Simulation summary

## Ba2H3Br in No. 164
evGW0@r²SCAN results
theoretical E_gap: 4.1 eV

## lanthanum indium copper silicide La2InCuSi2 in No. 187
DFT-LDA results
E_f: -0.6 eV atom⁻¹

## WNbS2Se2 in P-6m2, on the lattice of WVS2Se2
DFT-LDA results
DOS near EF (about ±0.2 eV): 0.605 states/eV per atom

## Cd2Sn2AsP3 in C2
r2SCAN meta-GGA results
remark: without LO-TO splitting
maximum zone-center phonon frequency (no LO-TO splitting): 337 cm^-1

## TiMo2Ru in Immm
DFT (PBEsol) results
mean atomic volume: 15 Å³/atom

## PbCd4Te4Se in No. 44
WC results
remark: doubtful: it includes the strain energy of another functional's geometry
formation energy referenced to the Imm2 phases of PbCd4Te5 and PbCd4Se5: -0.796 meV atom⁻¹

## V-Ru-Zn compound VRu2Zn in No. 123, under 12 GPa
r2SCAN meta-GGA results
unit cell dimension a: 2.950 Å
c-axis length: 5.840 Å
crystal density: 10.40 g/cc
⟨dNN⟩: 2.537 Å
shortest bond length from Ru to its first coordination sphere: 2.528 Å
longest Ru–X distance (X = first-shell neighbor): 2.985 Å

## BiInSb2S6 in No. 44
DFT (PBEsol) results
remark: without LO-TO splitting
maximum zone-center phonon frequency (no LO-TO splitting): 256 cm^-1

## Ti4WCo3 in P4/mmm
EAM (force field) results
mean atomic volume: 15 Å³/atom

## cubic antiperovskite Ca3GeO, uniaxial strain ∥ [001]: +0.75%
r2SCAN meta-GGA results
mean atomic volume: 21 Å³/atom
observed: unstrained Ca3GeO (Pm-3m): volume = 21.14 Å³/atom (diffraction)

## nickel phosphide NiP in No. 63
PBEsol+DMFT results
largest screened d-shell local moment in the paramagnetic phase: 0.021 μB
largest instantaneous d-shell moment m_inst: 1.009 μB
quasiparticle mass enhancement: 1.143

## InGa3P3Bi in No. 160
GFN1-xTB (tight binding) results
lowest optical phonon frequency at Γ (imaginary shown as negative): 27.97 cm^-1